Computed values

Within SevenNet-l3i5 (machine-learned potential), modderite (CoAs) (-3% biaxial strain in the (001) plane) is found to have an energy relative to the unstrained cell of 13.72 meV/atom and a mean in-plane stress, positive in tension of -5.395 GPa.

Within WC, Ba2SnTiO6 in P4/mmm (+3% uniaxial strain along [100]) is found to have a computed band gap of 1.50 eV.

Within PBEsol, ZrMoN2 in P4/mmm is found to have a volume of 10.8 Å³/atom.

Within PBE+U, Na2Y2Mn3O10 in I4/mmm is found to have a largest spin moment on one atom of 2.990 μB.

Within PBE, rhombohedral Ti$_{5}$SiN$_{8}$ in R$\bar{3}$m is found to have a density of 4.248 g/cm³, a mean distance to the nearest neighbour of 1.955 Å, a lattice constant a of 5.980 Å, a lattice constant c of 14.37 Å and a mean distance from the Ti site to its first shell of neighbours of 2.024 Å.

orthorhombic CoPbSn$_{2}$ in Cmce was studied in PBE, where its largest spin moment on one atom equals 0.000 μB.

LaAgW2O8 in C2/m (-3% biaxial strain in the (001) plane, other dimensions held) was studied in PBEsol, where its mean distance to the nearest neighbour equals 1.910 Å, its shortest distance from O to its first shell of neighbours equals 1.774 Å and its longest distance from O to its first shell of neighbours equals 2.096 Å.

monoclinic TiNb$_{2}$TaO$_{8}$ in Pm (+0.8% biaxial strain in the (010) plane) was studied in r2SCAN, where its lattice constant a equals 4.868 Å, its lattice constant b equals 2.937 Å, its lattice constant c equals 9.765 Å, its density equals 6.455 g/cm³, its mean distance to the nearest neighbour equals 1.972 Å and its shortest distance from Ta to its first shell of neighbours equals 1.993 Å.

In2Pb in Fm-3m (on the lattice of Mg2Pb) was studied in PBEsol (remark: doubtful), where its density of states within about 0.2 eV of the Fermi level equals 0.220 states/eV per atom.

monoclinic CrPS$_{4}$ in C2/m (-1.5% biaxial strain in the (001) plane) was studied in LDA, where its largest spin moment on one atom equals 2.999 μB, its energy relative to the unstrained cell equals 3.715 meV/atom and its mean in-plane stress, positive in tension equals -2.154 GPa. Measurements on unstrained CrPS4 (C2/m) find an ordered moment of 2.8 μB (for Cr, 3 K, neutron powder diffraction).

rhombohedral GaAl$_{3}$O$_{6}$ in R3 (+6.75% shear strain between [1-100] and [11-20]) was studied in PET-OMat-S+D3(BJ) (machine-learned potential), where its energy relative to the unstrained cell equals 18.33 meV/atom and its shear stress equals 9.643 GPa.

Within PW91, TiNiGe2Si2 in C2 is found to have a computed band gap of 0.00 eV.

Within r2SCAN, tetragonal RhTaO$_{4}$ in I4$_{1}$md is found to have a computed band gap of 1.29 eV.

Within PBEsol, orthorhombic HfWO$_{5}$ in Pmma (remark: doubtful: the gap is so narrow that the bands may be crossed or inverted) is found to have a computed band gap of 0.12 eV.

A nanosheet of Si$_{2}$AsP was studied in LDA (remark: doubtful), where its ionization energy equals 5.92 eV.

Within PBEsol, orthorhombic W$_{2}$TeO$_{9}$ in Cmmm (-3.6% uniaxial strain along [001]) is found to have a longest distance from O to its first shell of neighbours of 1.914 Å and a mean transverse strain of 0.209 %.

monoclinic Fe$_{2}$GaAs in P2$_{1}$ (+2% biaxial strain in the (001) plane) was studied in optB88-vdW, where its density of states within about 0.2 eV of the Fermi level equals 1.076 states/eV per atom.

MgPbO2 in P4mm was studied in rev-vdW-DF2, where its bulk modulus equals 33 GPa.

Within PBEsol, tetragonal HfFeCo$_{3}$Ni$_{3}$ in P4mm (remark: doubtful: it includes the strain energy of another functional's geometry) is found to have a formation energy of -0.17 eV/atom.

Within PET-MAD-S 1.6 (machine-learned potential), tetragonal BaAl$_{4}$Si$_{3}$ in P4/mmm is found to have a lowest optical phonon at the zone centre (negative if imaginary) of 69.12 cm⁻¹.

rhombohedral Li$_{2}$Zn$_{2}$PAs in R3m (+2.4% biaxial strain in the (0001) plane) was studied in PBE, where its energy relative to the unstrained cell equals 7.404 meV/atom and its mean in-plane stress, positive in tension equals 2.970 GPa.

Within PBEsol, hexagonal TaNb$_{5}$As$_{6}$ in P$\bar{6}$m2 is found to have a formation energy of -0.72 eV/atom.

Within r2SCAN, defect chalcopyrite HgGa$_{2}$Se$_{4}$ is found to have a volume of 26.2 Å³/atom.

cubic PtSn$_{2}$ in Fm$\bar{3}$m (on the lattice of PtGa2) was studied in PBE, where its elastic constant C44 equals 22.06 GPa, its Poisson's ratio (Hill average) equals 0.456, its longitudinal speed of sound in a polycrystal equals 5.052 km/s, its transverse speed of sound in a polycrystal equals 1.436 km/s and its elastic Debye temperature equals 185.7 K.

Within PBE, trigonal Nb$_{3}$CO$_{2}$ in P$\bar{3}$m1 (on the lattice of Nb3CN2) is found to have a density of states within about 0.2 eV of the Fermi level of 0.398 states/eV per atom.

monoclinic CSi$_{2}$O$_{6}$ in C2 was studied in LAK, where its mean electron effective mass equals 0.50 m_e.

trigonal InGa$_{3}$N$_{4}$ in P3m1 (on the lattice of InAl3N4) was studied in HSEsol, where its computed smallest direct gap equals 1.982 eV. When In0.25Ga0.75N (alloy, wurtzite, P63mc) is measured, the band gap is 2.71 eV (film, spectroscopic ellipsometry).

InGaNSb in Pmc21 (-1% uniaxial strain along [001]) was studied in LDA, where its density of states within about 0.2 eV of the Fermi level equals 0.123 states/eV per atom, its energy relative to the unstrained cell equals 0.766 meV/atom and its uniaxial stress, positive in tension equals -1.212 GPa.

Within SCAN, tetragonal GeBi$_{2}$S$_{2}$Te$_{2}$ in I$\bar{4}$m2 (at 8 GPa) is found to have a computed band gap of 0.00 eV.

Within rigid-ion Morse (force field), monoclinic GeSi$_{2}$O$_{6}$ in C2 (+3% uniaxial strain along [100]) is found to have a lowest optical phonon at the zone centre (negative if imaginary) of 113.8 cm⁻¹.

Within RPBE, tetragonal Ca$_{2}$CuFeO$_{4}$ in P4/mmm (+2.4% biaxial strain in the (001) plane) is found to have a density of states within about 0.2 eV of the Fermi level of 0.264 states/eV per atom, a spin polarisation near the Fermi level of -46.31 % and a largest spin moment on one atom of 3.090 μB.

α-cristobalite-like CO$_{2}$ (-3.6% biaxial strain in the (001) plane) was studied in PET-OMat-S (machine-learned potential), where its energy relative to the unstrained cell equals 22.39 meV/atom and its mean in-plane stress, positive in tension equals -13.42 GPa.